With DFT-PBE, we obtain for FeNiB₂ (I4̄m2) (+3.6% equibiaxial strain in (100), other strain components zero) a calculated bandgap energy of 0.00 eV.
Calculations on Hf₂ZrWC₄ (C2/m) (-1.5% equibiaxial strain in (100), other strain components zero) with DFT-PBEsol yield a calculated bandgap energy of 0.00 eV.
Calculations on CsCl-type AgI (Pm-3m) with DFT-r2SCAN yield a calculated bandgap energy of 0.56 eV. Experiment gives AgI (phase not stated) a band gap of 2.82 eV.
With DFT-PBEsol, we obtain for MgCd₃Zn₂Te₆ (P3m1) (biaxial ε∥ = -2%, (0001) plane) a calculated bandgap energy of 0.78 eV.
Calculations on 10H-ZnS (P6₃mc) with HSE06@PBE yield a calculated bandgap energy of 3.42 eV. Measurements on ZnS (phase not stated) find a band gap of 3.6 eV (300 K).
With DFT-HSE06, we obtain for Ga₃Al₂P₂As₃ (R3m) a calculated bandgap energy of 1.79 eV.
Calculations on Cd₄HgS₅ (I4̄m2) with PBEsol0 yield a calculated bandgap energy of 2.04 eV.
Calculations on SrCaCu2O4 (P4/mmm) (-1% biaxial strain in the (110) plane) with AM05 yield a calculated bandgap energy of 0.00 eV.
With PBE0@PBE, we obtain for In₃GaP₄ (P4̄3m) (-2% strain applied along the [111] axis) a calculated bandgap energy of 2.25 eV. Experimentally, In0.75Ga0.25P (P63mc) has a band gap of 1.6 eV (nanostructure, 10 K, photoluminescence assigned to band-to-band emission).
With HSE06@PBE, we obtain for GeSi₂O₆ (C2) (+2.4% strain applied along the [001] axis) a calculated bandgap energy of 6.64 eV.
Calculations on AlB3N3P (Pmm2) (at 3 GPa) with GW (G₀W₀@PBEsol) yield a calculated bandgap energy of 1.96 eV.
With DFT-HSE06, we obtain for HgZnSe2 (R3m) a calculated bandgap energy of 0.66 eV.